Crystal  Space group  System  Method  Computed band gap [eV]  observed
LiDyS2  R-3m  -  DFT-PBE  0.00  -
Cu$_{2}$CdSnO$_{4}$  C2/m, #12  +1.5% biaxial strain in the (001) plane  LDA+U  0.17  -
Pb$_{2}$HgGa$_{2}$O$_{6}$  R-3m, #166  -  DFT-PBEsol  1.31  -
Ba$_{2}$LaNbO$_{6}$  C2/m, #12  -  DFT-PBEsol  2.98  -
orthorhombic barium titanate  -  +1% biaxial strain in the (100) plane  DFT (LDA)  2.22  unstrained BaTiO3 (P4mm): band gap 3.2 eV
HfC (hafnium carbide)  P6$_{3}$/mmc, #194  -  DFT-PBEsol  0.00  -
MgHgZn$_{2}$  Fm-3m, #225  on the lattice of MgAuZn2  PW91  0.00  -
YAl$_{3}$N$_{4}$  Cmmm, #65  -  DFT-PBEsol  1.64  -